We ran r²SCAN on InGa3O3N2 (space group P6_3mc) and found that its modulus of rigidity (G) is 91 GPa and its elastic modulus is 237 GPa.
We ran r²SCAN on BaIr2Se4 (space group P2_1/m) and found that its modulus of rigidity (G) is 28 GPa and its elastic modulus is 72 GPa.
When shandite-type Ni3In2S2 is calculated with r²SCAN, the modulus of rigidity (G) is 41 GPa and the elastic modulus is 105 GPa.
When Y2Ni2In (space group Cmmm) is calculated with GGA-PBE, the modulus of rigidity (G) is 36.7 GPa and the elastic modulus is 95 GPa.
When thallium antimony ditelluride (space group P-3m1) is calculated with r²SCAN+rVV10, the modulus of rigidity (G) is 17.4 GPa and the elastic modulus is 44.7 GPa.
When Pd2Au2Sn5Bi3 (space group P1) (spin-paired calculation) is calculated with r²SCAN, the modulus of rigidity (G) is 12 GPa and the elastic modulus is 33 GPa.
We ran GGA-PBE on Zr5SnBi2 (space group C2/m) and found that its modulus of rigidity (G) is 22 GPa and its elastic modulus is 62 GPa.
When marcasite iron disulphide (spin-paired calculation) is calculated with r²SCAN, the modulus of rigidity (G) is 136 GPa and the elastic modulus is 316 GPa. In experiments on FeS2 (pyrite, Pa-3), the shear modulus is 132.5 GPa (isotropic polycrystalline average) and the Young's modulus is 286.8 GPa (298 K, average value).
We ran r²SCAN on NaTaS2 (space group P63/mmc) and found that its modulus of rigidity (G) is 57.2 GPa and its elastic modulus is 141 GPa.
We ran r²SCAN+rVV10 on Eu2TaO2N2 (space group I4/mmm) and found that its modulus of rigidity (G) is 96 GPa and its elastic modulus is 243 GPa.
We ran r²SCAN on Fe2GaAl3 (space group P4mm) (spin-paired calculation) and found that its modulus of rigidity (G) is 122 GPa and its elastic modulus is 294 GPa.
We ran r²SCAN on Eu2Ir9B6 (space group P6/mmm) and found that its modulus of rigidity (G) is 129 GPa and its elastic modulus is 328 GPa.
When L12 ScRh3 is calculated with GGA-PBE, the modulus of rigidity (G) is 85.5 GPa and the elastic modulus is 223 GPa.
When LiNbO3-type ZnSnO3 (space group R3c) is calculated with r²SCAN, the modulus of rigidity (G) is 84 GPa and the elastic modulus is 221 GPa.
We ran GGA-PBE on SmCo2Ge2 (space group I4/mmm) and found that its modulus of rigidity (G) is 71 GPa and its elastic modulus is 178 GPa.
When titanium monoboride (space group Pnma) is calculated with GGA-PBE, the modulus of rigidity (G) is 190 GPa and the elastic modulus is 437 GPa. In experiments on TiB (Pnma), the Young's modulus is 371 GPa.
We ran r²SCAN+rVV10 on Rb2CuVS4 (space group Fddd) and found that its modulus of rigidity (G) is 7 GPa and its elastic modulus is 20 GPa.
When LaIrSi (space group I4_1md) is calculated with GGA-PBE, the modulus of rigidity (G) is 32 GPa and the elastic modulus is 87 GPa.
When WBe22 (space group Fd-3m) is calculated with r²SCAN, the modulus of rigidity (G) is 161 GPa and the elastic modulus is 347 GPa.
We ran r²SCAN on GdAsS (space group Pnma) and found that its modulus of rigidity (G) is 58 GPa and its elastic modulus is 142 GPa.
We ran r²SCAN+rVV10 on Mg2GeO3(TeO3) (space group R-3) and found that its modulus of rigidity (G) is 43 GPa and its elastic modulus is 104 GPa.
We ran r²SCAN on Ba2TiVO6 (space group I4mm) and found that its modulus of rigidity (G) is 85 GPa and its elastic modulus is 209 GPa.
When ReNF (space group Pmn21) (no spin) is calculated with r²SCAN, the modulus of rigidity (G) is 104 GPa and the elastic modulus is 267 GPa.
We ran r²SCAN+U on Cr3Ir4O14 (space group Pnnm) and found that its modulus of rigidity (G) is 112 GPa and its elastic modulus is 294 GPa.
We ran GGA-PBE on layered lithium cobaltate (space group R-3m) and found that its modulus of rigidity (G) is 83 GPa and its elastic modulus is 209 GPa. Experimentally, it has a shear modulus of 80 GPa (pulse-echo ultrasound) and a Young's modulus of 198 GPa (pulse-echo ultrasound).
We ran GGA-PBE on Y2RuPtGa2 (space group Pmn2_1) and found that its modulus of rigidity (G) is 29.2 GPa and its elastic modulus is 81 GPa.
We ran r²SCAN on WMnCo2 (space group Fm-3m) and found that its modulus of rigidity (G) is 131 GPa and its elastic modulus is 330 GPa.
We ran r²SCAN on HfCu2Si2 (space group I4/mmm) and found that its modulus of rigidity (G) is 71 GPa and its elastic modulus is 186 GPa.
When Rb2Mg(TeO3)2 (space group R-3m) is calculated with r²SCAN+rVV10, the modulus of rigidity (G) is 23 GPa and the elastic modulus is 60 GPa.
When Eu2Pt2Cd (space group Immm) is calculated with r²SCAN, the modulus of rigidity (G) is 29 GPa and the elastic modulus is 77 GPa.
We ran r²SCAN+rVV10 on trithorium tetranitride (space group R-3m) and found that its modulus of rigidity (G) is 55 GPa and its elastic modulus is 148 GPa.
When Lu4IrAu3 (space group Pmm2) (spin-paired calculation) is calculated with r²SCAN, the modulus of rigidity (G) is 34 GPa and the elastic modulus is 92 GPa.